* Nb2AlN3 (C2/m), (100) surface, 14.0 Å film: r2SCAN meta-GGA work function 3.6 eV
* PbFCl-type BaFI: GGA-PBE energy of formation -3.1 eV per atom
* 3C-carborundum, (1 1 0)-oriented surface, 9.3 Å film, hydrogen-capped: HSE06 hybrid DFT electron affinity 2.7 eV
* C1 N1 Zr2 (R3̄m), (112̄0)-oriented surface, 9.8 Å film: GGA-PBEsol surface energy 3.2 J/m²
* ZnSiO₃ (zinc metasilicate) (Cm), neutral point defect V_{Si} (4-fold site), 30-atom cell: GGA-PBEsol largest spin moment on one atom 0.588 μB
* Bi2 Pd1 Pt1 Y2 (R3m): PET-MAD-S 1.6 (machine-learned potential) (remark: without LO-TO splitting) top optical phonon 179 cm⁻¹
* ordered Zr₀.₄Ti₀.₆N (R3̄m), point defect O_{N} (next to 6 Ti), 6.67% O: r2SCAN meta-GGA lattice constant a 3.102 Å, lattice constant c 38.01 Å, mean distance from the doped site to its 6 nearest neighbours 2.273 Å, change in volume per atom 0.447 %
* C2 Si1 Zr1 (P6₃mc), (101̄0)-oriented surface, 14.2 Å film: GGA-PBE calculated band gap 0.2 eV
* fcc cobalt metal, neutral point defect Cᵢ, 27-atom cell, from the pure elements: GGA-PBEsol (remark: doubtful) defect formation energy 0.4 eV
* L10 AuAg (P4/mmm), (110) surface, 6.2 Å film: GGA-PBE (remark: doubtful) shortest distance between two atoms 2.883 Å
* ordered Ga₀.₅Al₀.₅N (Cm), point defect Si_{Ga} (site 1 of 3), 1 in 9: r²SCAN+SOC (remark: doubtful: it includes the strain energy of another functional's geometry) substitution energy 1.0 eV
* Ge2 O15 Sn1 W3 (Cm): GGA-PBEsol density 7.076 g/cm³, mean distance to the nearest neighbour 1.869 Å, lattice constant a 12.26 Å, lattice constant b 7.008 Å, lattice constant c 6.884 Å, β of the conventional cell 123.1 °
* C1 N3 Nb2 V2 (Imm2): MACE-MPA-0 (machine-learned potential) bulk modulus 309 GPa
* GaAs (gallium monoarsenide), (1 1 0)-oriented surface, 4.1 Å film: DFT-LDA ionization potential 5.4 eV [experiment: ionisation energy = 5.5 eV (zinc blende, single crystal, (110) face, cleaved in UHV)]
* Si2N2O (Cmc21), neutral O vacancy, 30-atom cell: HSE06@PBE calculated widest gap near the Fermi level 5.723 eV, calculated gap between filled and empty levels 5.723 eV
* ZnIn2S4 (I41/amd): HSEsol calculated widest gap near the Fermi level 2.376 eV, calculated gap between filled and empty levels 2.376 eV [experiment: ZnIn2S4 (hexagonal, P63mc): band gap = 2.4 eV (powder, UV-vis diffuse reflectance)]
* Al2 Mg1 (P3̄m1): DFT-LDA (remark: doubtful) density of states within about 0.4 eV of the Fermi level 0.372 states/eV per atom
* ZnSiN2 (P3m1), (11-20) surface, 9.2 Å film: HSE06@PBE ionization potential 6.2 eV
* TaNbN (P31m), neutral Ta vacancy, 27-atom cell: r2SCAN meta-GGA mean outward shift of the defect site's first shell of neighbours 0.035 Å, largest shift of a host atom 0.117 Å
* ordered Sc₀.₅In₀.₅N (R3̄m), neutral point defect Sc_{In}, 28-atom cell: DFT-LDA calculated widest gap near the Fermi level 1.609 eV, calculated gap between filled and empty levels 1.609 eV
* Fe1 O3 Sb1 (R3m), neutral point defect V_{Fe}, 30-atom cell: GGA-PBEsol (remark: doubtful: the moment doesn't fit the electron count, so bands are partly filled on this k-mesh) calculated gap between filled and empty levels 0.000 eV
* Ga1 Ge1 Sb1 Te4 (R3m), nanosheet, 2 layers: DFT-LDA (remark: doubtful) work function 5.1 eV
* S2 Sb6 Se3 Te4 (P1), point defect As_{Te} (site 4 of 4), 1 in 8: PBE+D3(BJ) (remark: doubtful) substitution energy 0.4 eV
* Ge1 Mg2 O6 Si1 (R3): r2SCAN meta-GGA lattice constant a 4.843 Å, lattice constant c 13.60 Å